Computed values

According to PBE0, Heusler Rh2MnGe has an enthalpy of formation of -0.83 eV/atom.
According to RPBE, tetragonal NaInTe2 [I4/mcm, No. 140] has a unit-cell parameter a of 8.615 Å and a lattice constant c of 7.396 Å. Experimentally, it has a = 8.33, c = 7.27 Å.
At the r2SCAN+rVV10, at 300 K with vibrations level, rock-salt BaSe shows a V/N of 36.5 Å³/atom. Measurements on it find a volume of 35.94 Å³/atom (diffraction).
According to r2SCAN+U, siderite (FeCO3) [R-3c, No. 167] has an incompressibility of 124 GPa. Measurements on it find a bulk modulus of 123.7 GPa (siderite, isotropic polycrystal average).